Simulation summary

Compound & Symmetry & System & experiment & Method & Remark & Result \\
\hline
wurtzite-derived Mg2PN3 & - & (100) biaxial strain, ε = +2% & - & DFT-r2SCAN & - & longest center-to-vertex distance in the Mg coordination polyhedron 2.148 Å; ε⊥ (normal to the (100) plane) -1.232 % \\
Cd3Ca2Se4Te & #8 & - & - & CAM-B3LYP & - & computed electronic band gap 3.73 eV \\
Co3PdNi8 & C2/m & - & - & DFT-r2SCAN & - & net spin moment 1.00 μB per atom \\
BiAsO4 & I41/a & -1.5% biaxial strain in the (110) plane, other dimensions held & unstrained BiAsO4 (tetrarooseveltite, scheelite type, I41/a): refractive index 2.2 (at 589 nm, mean index) & HSE06+BSE & - & refractive index at 589 nm including excitonic effects 2.421 \\
tetradymite (Bi2Te2S) & #166 & sheared by +3.6% between the [11-20] and [0001] axes & unstrained Bi2Te2S (R-3m): band gap 0.22 eV (polycrystal, from the Seebeck coefficient against temperature) & DFT-HSE06 & - & computed electronic band gap 0.73 eV \\
Ba2ZrSnO6 & Fm-3m & at 6 GPa & - & DFT-PBEsol & - & lowest zone-center optical phonon frequency (negative if imaginary) 45.07 cm^-1; directionally averaged lattice thermal conductivity κL at 300 K 7.429 W/(m K); directionally averaged lattice thermal conductivity at 300 K without isotope scattering 7.520 W/(m K) \\
InAlBSb3 & P3m1 & - & - & DFT-HSE06 & without LO-TO splitting & maximum zone-center phonon frequency (no LO-TO splitting) 551 cm^-1 \\
AlGaNP & #9 & - & - & PBEsol on HSE06 bands + spin-orbit coupling & - & spherically averaged electron mobility μn (300 K) 441.1 cm2/V·s; μp at 300 K (isotropic average) 32.45 cm2/V·s \\